Task: estimate the HSE06 result for SrHOBr in P63mc.
Answer: computed smallest direct gap 5.727 eV and hole conductivity effective mass (directional harmonic mean) 1.341 mₑ

Q: What does PBEsol give for SnPb5SeTe5 in Pm?
A: The computed smallest direct gap is 0.163 eV.

Q: What does HSE06 give for Be2Ag4SiGeSe8 in Amm2?
A: The computed smallest direct gap is 1.071 eV.

Task: estimate the PBEsol0 result for C$_{5}$H$_{5}$Br$_{5}$ in P2$_{1}$/c.
Answer: computed smallest direct gap 5.649 eV

Task: estimate the SCAN result for Ca3AsClBr2 in P4/mmm.
Answer: computed smallest direct gap 2.021 eV

Task: estimate the GLLB-SC result for beta-InSe (+1.12% [11$\bar{2}$0]/[1$\bar{1}$00] shear strain).
Answer: computed smallest direct gap 1.167 eV
Experimentally, unstrained InSe (P63/mmc) has a band gap of 1.34 eV (single crystal, 17 K, optical absorption edge).

Task: estimate the evGW@r²SCAN result for In$_{5}$Ga$_{3}$Se$_{7}$S in P3m1.
Answer: computed smallest direct gap 1.678 eV

Q: What does LDA give for α-cristobalite SiO$_{2}$ in P4$_{1}$2$_{1}$2?
A: The computed smallest direct gap is 5.580 eV.
In the lab, SiO2 (P42/mnm) shows an optical gap of 8.75 eV (single crystal, 290 K, optical absorption threshold).